First-principles data

* KPtIn (space group F-43m): RPBE electronic DOS in a window of about ±0.2 eV centered on the Fermi energy 0.465 states/eV per atom, average Fermi velocity 4.492 10⁵ m/s
* Pt2SnSi (space group Pmn21), +2% biaxial strain in the (001) plane: PBE electronic DOS in a window of about ±0.2 eV centered on the Fermi energy 0.301 states/eV per atom
* Ce4AuCdCu2 (space group Pmmm): PBE electronic DOS in a window of about ±0.2 eV centered on the Fermi energy 2.205 states/eV per atom
* monoclinic CoNiGeSi (space group P2₁, monoclinic): PBEsol electronic DOS in a window of about ±0.2 eV centered on the Fermi energy 0.443 states/eV per atom
* orthorhombic PbCdSSe (space group Pmm2, orthorhombic): revPBE electronic DOS in a window of about ±0.2 eV centered on the Fermi energy 0.044 states/eV per atom
* L10 FePt (space group P4/mmm, tetragonal), at 10 GPa: AM05 electronic DOS in a window of about ±0.2 eV centered on the Fermi energy 0.644 states/eV per atom, average Fermi velocity 4.977 10⁵ m/s, spin polarization near EF -27.93 %, highest spin moment of any atom 2.755 μ_B; vs experimental value: FePt (P4/mmm): ordered moment = 2.8 μB (for Fe, by neutron diffraction, on a bulk sample)
* cubic Zn₂Ge (space group Fm-3m, cubic): LDA electronic DOS in a window of about ±0.2 eV centered on the Fermi energy 0.203 states/eV per atom, average Fermi velocity 10.69 10⁵ m/s, Voigt–Reuss–Hill shear modulus 13.25 GPa, Young's modulus E in the Hill approximation 37.63 GPa, elastic tensor component C11 89.10 GPa, elastic tensor component C12 72.55 GPa
* h-ZrRuP (space group P-62m, hexagonal): revPBE electronic DOS in a window of about ±0.2 eV centered on the Fermi energy 0.643 states/eV per atom